First-principles data

When AgHg₂AlSe₂S₂ (space group Cm, #8) is calculated with HSE06, the volume is 25.7 Å³/atom. When HfO2 (P21/c) is measured, the volume is 11.53 Å³/atom (diffraction). We ran r2SCAN on monoclinic HfO2 (space group P21/c) and found that its volume is 11.4 Å³/atom. We ran PBEsol on indium scandium oxide (InScO₃) (space group R3c, #161) (lattice parameters set to YScO₃ values) and found that its calculated band gap is 2.57 eV. We ran BEEF-vdW on intermetallic AgIn₂Sn (space group Cm, #8) and found that its formation energy is 0.04 eV/atom. We ran LDA on ordered Hf₀.₅Zr₀.₅Si (space group Amm2, #38) and found that its volume is 16.6 Å³/atom. We ran PET-OMAD-S (machine-learned potential) on strontium copper silver arsenide (Sr₃CuAg₂As₃) (space group R32, #155) (under biaxial strain of -2% in the (101̄0) plane) (remark: without LO-TO splitting) and found that its highest zone-center phonon is 236 cm-1. We ran HSE06 on lead cadmium selenide (Pb₃CdSe₄) (space group C2/m, #12) (remark: without LO-TO splitting) and found that its highest zone-center phonon is 152 cm-1. When scandium indium aluminum nitride (Sc₂InAl₂N₅) (space group R3̄m, #166) is calculated with PBEsol, the elastic constant C13 is 95.83 GPa, the elastic constant C33 is 479.5 GPa, the elastic constant C44 is 137.0 GPa, the Poisson's ratio (Hill average) is 0.225, the longitudinal speed of sound in a polycrystal is 8.896 km/s and the transverse speed of sound in a polycrystal is 5.297 km/s. We ran r2SCAN on intermetallic TaV₅Pd₄ (space group Cmmm, #65) and found that its formation energy is -0.19 eV/atom. When silver titanium sulfide (Ag₄TiS₄) (space group I4̄2m, #121) is calculated with r2SCAN (remark: without LO-TO splitting), the highest zone-center phonon is 394 cm-1. We ran PBE0+SOC on BaO3 (space group Aea2) (at 2.5 GPa) (remark: without LO-TO splitting) and found that its highest zone-center phonon is 978 cm-1. When ordered MgTe₀.₂Se₀.₈ (space group Immm, #71) is calculated with r2SCAN, the lowest optical phonon at the zone centre (negative if imaginary) is 64.83 cm⁻¹, the mean electronic relative permittivity is 6.129 and the long-wavelength refractive index (mean over directions) is 2.476. When Ca₂Pd₄SiGeBi₂ (space group Amm2, #38) is calculated with BEEF-vdW, the formation energy is -0.54 eV/atom. When Ge3Si6C (space group Cm) is calculated with HISS, the calculated smallest direct gap is 1.251 eV and the hole mass (harmonic mean over directions) is 0.217 m_e. We ran MACE-MPA-0 (machine-learned potential) on hafnium nickel silicide (HfNiSi) (space group I4/mmm, #139) and found that its lowest optical phonon at the zone centre (negative if imaginary) is 92.53 cm⁻¹. When GaAl₂P₂As (space group P3m1, #156) (under 1 GPa pressure) is calculated with GW (G0W0@HSE06), the calculated smallest direct gap is 2.967 eV.